r2SCAN+rVV10 run on C8H (P-3m1) finished: bulk modulus = 181 GPa
r2SCAN run on LaCu6Ti8O24 (Pmmm) finished: density = 5.30 g/cm³, cohesive energy = 5.93 eV/atom
r2SCAN run on MnSiTe3 (C2/m) finished: largest atomic moment = 4.18 μB, magnetisation = 0.31 T, size of the spin polarisation at Fermi level = 100 %, lead of parallel spins over the best other order = 37 meV per magnetic atom
the study of a defect (r2SCAN, against HSE06's band edges) run on ordered Ga0.25Al0.75As (P63mc), As-site Ge finished: defect's formation energy in mid-gap, under the growth that favours it = 0.65 eV
r2SCAN run on ScWN3 (I4/m) finished: formation energy = -1.0 eV/atom
r2SCAN+rVV10 run on BaB2S (P4/mmm) finished: volume = 19 Å³/atom
r2SCAN+rVV10 run on GeSb2Te5 (Pnma) finished: volume = 37 Å³/atom
r2SCAN run on La2MgSiO6 (R-3) finished: net magnetic moment = 0.0 μB/atom
r2SCAN+rVV10 run on In2TiTe4 (I-4) finished: bulk modulus = 27 GPa
r2SCAN+rVV10, without spin-orbit coupling, over all directions run on tetragonal SiS2 (I-42d) finished: mean electron effective mass = 0.49 m_e
HSE06 run on ordered Na0.5Li1.5CaZrF8 (P-4) finished: volume = 12 Å³/atom
RPBE run on CrIr3 (Pm-3m), (111) slab finished: adsorption energy of O by RPBE = 0.07 eV
r2SCAN run on ordered Zr0.75Ti0.25C (C2/m) finished: volume = 12 Å³/atom
r2SCAN run on Ti3Fe3AlSb3 (Imm2), neutral missing Fe atom, under iron-rich conditions finished: formation energy = 0.8 eV
r2SCAN run on Ta4NbC5 (R-3m) finished: density = 13.10 g/cm³, energy above competing phases = 36 meV/atom, cohesive energy = 8.28 eV/atom, states at Fermi level = 0.34 per eV per atom
r2SCAN run on MgGaON (Pca21) finished: shear modulus = 74 GPa, Young's modulus = 191 GPa
r2SCAN+rVV10 run on WFeGe (F-43m) finished: formation energy = 0.0 eV/atom
r2SCAN+rVV10 run on GeSi2O6 (C2), (001) slab, against: CdTe finished: semilocal ionisation energy = 8.87 eV, semilocal electron affinity = 3.36 eV
r2SCAN run on W3Si4 (I4/mmm), (103) surface finished: surface energy = 2.6 J/m2
r2SCAN, with faces that a learned potential relaxed and DFT didn't run on LiZr3Al2N (Fd-3m) finished: formation energy of a 5 nm particle, from slabs that a learned potential relaxed and DFT didn't = -0.590 eV per atom
r2SCAN+rVV10 run on K2Ag(HF2)I2 (C2221), (001) slab finished: surface energy = 0.2 J/m2
r2SCAN+rVV10 run on Cs2MgCl4 (Pnma), (001) slab finished: ionization energy = 6.5 eV
an estimate of Ce³⁺'s light (PBEsol ΔSCF and a learned potential's force constants, scaled to measurement) run on CaGdLuO4 (Pnma) finished: estimated energy of Ce³⁺'s 5d-4f emission = 2.23 eV
PBEsol run on Pr3Sm2Ge3 (P63/mcm), (11-22) slab finished: surface energy = 1.1 J/m2